1. CuPt-ordered In0.5Ga0.5P (space group R3m, #160): CHGNet 0.3.0 (machine-learned potential) (remark: without LO-TO splitting) highest optical phonon frequency at Γ 261 1/cm [observed: In0.5Ga0.5P (alloy, F-43m): highest zone-centre phonon = 372 cm⁻¹ (infrared transmission)]
2. O3-type sodium chromite: MACE-MPA-0 (machine-learned potential) (remark: not the ground state; without LO-TO splitting) highest optical phonon frequency at Γ 497 1/cm
3. MoSSe (space group P-6m2), +1.5% biaxial strain in the (0001) plane, other dimensions held: PBE+D3(BJ) (remark: without LO-TO splitting) highest optical phonon frequency at Γ 448 1/cm [observed: MoSSe (Janus 2H-type monolayer, P3m1): highest zone-centre phonon = 441 cm⁻¹ (monolayer, 298 K, Raman)]
4. MoAl2 (space group P4/mmm), +0.75% biaxial strain in the (001) plane: EAM (force field) (remark: without LO-TO splitting) highest optical phonon frequency at Γ 251 1/cm
5. δ-titanium nitride, +1.5% biaxial strain parallel to (001), zero out-of-plane strain: PET-OMAD-S (machine-learned potential) (remark: without LO-TO splitting) highest optical phonon frequency at Γ 532 1/cm
6. molybdenum disulphide (MoS2), 2D sheet: PET-OMat-S (machine-learned potential) (remark: without LO-TO splitting) highest optical phonon frequency at Γ 460 1/cm
7. cubic gallium arsenide: RPBE+D3 (remark: without LO-TO splitting) highest optical phonon frequency at Γ 257 1/cm [observed: highest zone-centre phonon = 269.1 cm⁻¹ (polycrystal, 295 K, micro-Raman)]
8. Li2CuSb (space group F-43m, #216), ε_biax = +2% in the (001) plane: r2SCAN (remark: without LO-TO splitting) highest optical phonon frequency at Γ 355 1/cm
9. PbSi5Ge6 (space group Cm, #8): SevenNet-l3i5 (machine-learned potential) (remark: without LO-TO splitting) highest optical phonon frequency at Γ 352 1/cm
10. InIr (space group Pm-3m, #221): PBE (remark: without LO-TO splitting) highest optical phonon frequency at Γ 153 1/cm
11. NaNbSe2 (space group P63/mmc, #194), +2.4% biaxial strain parallel to (0001), zero out-of-plane strain: MACE-MPA-0 (machine-learned potential) (remark: without LO-TO splitting) highest optical phonon frequency at Γ 260 1/cm
12. RhAl3 (space group Pm-3m, #221): PBEsol (remark: without LO-TO splitting) highest optical phonon frequency at Γ 367 1/cm
13. ordered Cs0.5Na0.5Cl (space group R-3m, #166), +3% biaxial strain parallel to (0001), zero out-of-plane strain: PBE (remark: without LO-TO splitting) highest optical phonon frequency at Γ 142 1/cm
14. ScGaP2 (space group P3m1): PET-OMAD-S+D3(BJ) (machine-learned potential) (remark: without LO-TO splitting) highest optical phonon frequency at Γ 398 1/cm
15. GaScO3 (space group R-3c, #167), lattice parameters set to InScO3 values: PBEsol (remark: without LO-TO splitting) highest optical phonon frequency at Γ 588 1/cm
16. MgAuAl (space group F-43m, #216), lattice parameters set to LuAuAl values: r2SCAN (remark: without LO-TO splitting) highest optical phonon frequency at Γ 204 1/cm